MgCu5S5Se in P3m1, -1.5% biaxial strain in the (0001) plane | HSE06 | calculated band gap 0.00 eV
tetragonal Ba-Y-Bi compound BaYBi in I4/mmm, tetragonal | GAM | calculated band gap 0.00 eV
4Hb-TaS2 in P63/mmc, +1.5% biaxial strain in the (0001) plane, other dimensions held | LDA+SOC | calculated band gap 0.00 eV
monoclinic Ba-Sr-Ga compound BaSrGa2 in C2, monoclinic | r²SCAN | calculated band gap 0.00 eV
C7H7ClO4 in P-1, at 0.5 GPa | HSE06+D3(BJ) | calculated band gap 3.71 eV
hexagonal Nb-Au-Ga compound NbAuGa in P-6m2, hexagonal, cell parameters taken from ZrAuGa | r²SCAN | calculated band gap 0.00 eV
RhSnTe in P21/c | r²SCAN | calculated band gap 0.24 eV
Au4CoSn2S7 in C2 | HSE06 (remark: not the ground state) | calculated band gap 2.32 eV
orthorhombic Pb2STe in Pmc2_1, orthorhombic | PBE0-1/3 | calculated band gap 1.18 eV
monoclinic K2Ti4O9 (potassium tetratitanate) in C2/m, monoclinic, +1.2% strain applied along the [010] axis | r²SCAN | calculated band gap 3.53 eV [measured: unstrained K2Ti4O9 (C2/m): band gap = 3.54 eV (optical absorption edge)]
trigonal In-Ag-Au-Sn compound In2AgAu3Sn3 in P3m1, trigonal, +6.75% [11-20]/[0001] shear strain | LDA | calculated band gap 0.00 eV
rhombohedral Pb3Ge3Si2 in R3m, rhombohedral, cell parameters taken from Sn3Ge3Si2 | PBEsol | calculated band gap 0.00 eV
tetragonal barium copper oxide BaCu2O2 in I4_1/amd, tetragonal, +1% isotropic strain within the (001) plane | PBEsol | calculated band gap 1.18 eV
Na2H4ScO4Cl in P4/nmm | DD-r²SCANH | calculated band gap 8.53 eV
tetragonal W-Co-Ni compound WCo2Ni in P4/mmm, tetragonal, uniaxially strained by +2.4% along [001], zero transverse strain | r²SCAN+rVV10 | calculated band gap 0.00 eV
rhombohedral bismuth nickel gallium oxide BiNi2GaO6 in R3, rhombohedral, -1.2% isotropic strain within the (11-20) plane | r²SCAN | calculated band gap 0.18 eV
monoclinic C5FeS5 in C2/c, monoclinic | HSE06 | calculated band gap 2.77 eV
tetragonal Fe2WCSn in P4/mmm, tetragonal, -2% isotropic strain within the (001) plane | HISS | calculated band gap 0.00 eV
α-soda ash, -0.5% isotropic strain within the (0001) plane | GW (G0W0 from PBE) | calculated band gap 5.96 eV
Sb2AsS2 in C2/m | HSE06+D3(BJ) | calculated band gap 0.60 eV
triclinic C14H12O8S4 in P-1, triclinic, uniaxially strained by +3.6% along [100], zero transverse strain | rVV10 | calculated band gap 0.84 eV
hexagonal NbS2 (niobium disulphide) in P-6m2, hexagonal | rSCAN | calculated band gap 0.00 eV [measured: NbS2 (2H, P63/mmc): band gap = 0 eV (a metal, no gap)]
monoclinic Ga2Bi2Te3S3 in Pm, monoclinic, cell parameters taken from Bi2In2Te3S3 | vdW-DF3-opt1 (remark: doubtful: the gap is so narrow that the bands may be crossed or inverted) | calculated band gap 0.11 eV
rhombohedral Ba-Ni-Cu compound BaNiCu2 in R3m, rhombohedral, -1% isotropic strain within the (0001) plane | PBEsol | calculated band gap 0.00 eV
orthorhombic ruthenium palladium platinum silicide RuPd3Pt2Si3 in Amm2, orthorhombic | HSE06 | calculated band gap 0.00 eV
rhombohedral AgSbSn in R-3m, rhombohedral | HSE06 | calculated band gap 0.00 eV
Pd2GeO6 in C2/m | HSE06+D3(BJ) | calculated band gap 2.79 eV
HfTi2PdNi3P4 in Pm, -2% biaxial strain in the (001) plane | r²SCAN | calculated band gap 0.00 eV
Ru2Ni6Si3Ge in Pm | PBEsol | calculated band gap 0.00 eV
rhombohedral PbMg5SSe5 in R3, rhombohedral | MVS | calculated band gap 2.43 eV
cubic Ti-Cu compound TiCu3 in Pm-3m, cubic | mBEEF | calculated band gap 0.00 eV
triclinic Zn2Ge2PAs3 in P1, triclinic, chemically ordered, P1 | PBEsol | calculated band gap 0.00 eV